GFN1-xTB (tight binding) predicts that SnCSi6 [R3m] has a cell volume per atom of 20 Å3/atom. MACE-MPA-0+D3(BJ) (machine-learned potential) predicts that YAl4N5 [Immm] has a cell volume per atom of 10 Å3/atom. r2SCAN meta-GGA gives a 2D sheet of CdF2 (uniaxial strain ε_xx = +3.2%, x ∥ shortest lattice vector) a CBM effective mass of 0.54 m_0. DFT (PBEsol) predicts that Bi4AsO4I [C2/m] (+1.5% uniaxial strain along [100]) has a strain-induced change in total energy of 1.247 meV/atom and a σ (uniaxial, tension positive) of 1.355 GPa. PET-OMat-S (machine-learned potential) gives LiPd4HgAl2 [R-3m] (remark: without LO-TO splitting) a maximum zone-center phonon frequency (no LO-TO splitting) of 453 cm-1. DFT (PBE) gives AuC6 [P6/mmm] (at 3 GPa) (remark: doubtful: it relaxed to a cell whose proportions differ from the given one's by over 8%) a cell volume per atom of 12 Å3/atom. LDA (VWN) predicts that NbMoSi4 [Cmme] has an average DOS within approximately ±0.4 eV of the Fermi level of 0.283 states/eV per atom. DFT (PBEsol) predicts that CrSe2 [P-3m1] has a calculated band gap of 0.0 eV. In experiments on CrSe2 (1H (trigonal prismatic) monolayer, P63/mmc), the band gap is 0.75 eV (monolayer, film, nanostructure, scanning tunneling spectroscopy). r2SCAN meta-GGA predicts that ReSTe [F-43m] has a shear modulus (VRH average) of 48.08 GPa, a Young's modulus (Voigt–Reuss–Hill average) of 120.3 GPa, a stiffness matrix element C11 of 134.8 GPa, a stiffness matrix element C12 of 53.17 GPa and a stiffness matrix element C44 of 53.64 GPa. PBE+D3(BJ) predicts that Ga3P2As [P3m1] has a calculated minimum direct band gap of 1.214 eV. DFT (PBE) gives Na4SbVAs4 [I222] a cell volume per atom of 28 Å3/atom. DFT (PBEsol) gives MgCdZnO3 [P3m1] (under biaxial strain of +0.5% in the (0001) plane) a unit-cell parameter a of 3.360 angstrom, a c lattice constant of 16.25 angstrom, a volumetric mass density of 5.228 g cm⁻³, an average nearest-neighbor distance ⟨d_NN⟩ of 2.014 angstrom, a minimum first-shell coordination distance d_min of Mg of 1.966 angstrom and a maximum first-shell Mg–neighbour separation r_max of 2.021 angstrom. MEAM (force field) predicts that L10 FePd [P4/mmm] (at 10 GPa) has a softest optical mode frequency at q = 0 (negative if unstable) of 147.1 cm-1. LDA+SOC gives zinc-blende TaC an average DOS within approximately ±0.2 eV of the Fermi level of 0.365 states/eV per atom and an average v_F of 6.810 10⁵ m/s. DFT (PBE) predicts that Co2Ni7Cu19 [P4mm] has a unit-cell parameter a of 3.585 angstrom and a c lattice constant of 25.14 angstrom. PBE+U predicts that KFe3Al8O17 [Cm] has an E_form of -2.9 eV/atom. PBE+D3(BJ) predicts that W2TiMoSe8 [Pmm2] (at 0.5 GPa) has a calculated band gap of 0.0 eV. rev-vdW-DF2 gives orthorhombic GeS [Pnma] (-2% strain applied along the [010] axis) a cell volume per atom of 21 Å3/atom. Experiment gives unstrained GeS (Pnma) a volume of 20.48 Å³/atom (diffraction). HSE06@PBE predicts that Mg3Hg3Se5S [Cm] (under biaxial strain of +1.5% in the (001) plane) has a calculated band gap of 1.1 eV. EAM (force field) gives Cr3Si-type Mo3Al (under biaxial strain of -2.4% in the (001) plane) a cell volume per atom of 16 Å3/atom. rev-vdW-DF2 predicts that HfS2 [P-3m1] (fixed HfSe2 cell) has a bulk modulus of 14 GPa. When unstrained HfS2 (P-3m1) is measured, the bulk modulus is 31.9 GPa. HSE06@PBE predicts that MgCd2ZnS4 [P3m1] (+1% strain applied along the [1-100] axis) has a calculated minimum direct band gap of 2.446 eV. mBJ gives LiNbO3 [Pm-3m] (remark: doubtful) a CBM effective mass of 0.50 m_0. rev-vdW-DF2 predicts that ZrPt2SnS8 [P2] has a cell volume per atom of 21 Å3/atom. LDA (VWN) gives Ni4GeSn [P-6m2] a calculated band gap of 0.0 eV. MACE-MPA-0 (machine-learned potential) predicts that Al3In [Pm-3m] (+1.5% biaxial strain in the (111) plane) has a softest optical mode frequency at q = 0 (negative if unstable) of 85.68 cm-1. DFT (PBEsol) gives HfNbP2 [P-6m2] (+1.5% strain applied along the [1-100] axis) a mean strain normal to the load axis of -0.449 %. DFT (PBE) gives ZrTi3O8 [C222] (+1.5% strain applied along the [010] axis) a strain-induced change in total energy of 0.808 meV/atom and a σ (uniaxial, tension positive) of 1.576 GPa. DFT (PBE) predicts that Ta2CN [Pmmm] has a volumetric mass density of 14.57 g cm⁻³, an average nearest-neighbor distance ⟨d_NN⟩ of 2.201 angstrom, a unit-cell parameter a of 3.138 angstrom, a b lattice parameter of 6.317 angstrom, a c lattice constant of 8.920 angstrom and an average distance from the Ta site to its 6 nearest neighbors of 2.228 angstrom. DFT (PBEsol) gives In2BP2As [Imm2] a bulk modulus of 80 GPa. DFT (PBEsol) gives In2GaYN4 [Pm] a cell volume per atom of 15 Å3/atom. DFT-LDA gives AuCu2Sn [Amm2] (under biaxial strain of +0.5% in the (001) plane) an average DOS within approximately ±0.2 eV of the Fermi level of 0.285 states/eV per atom.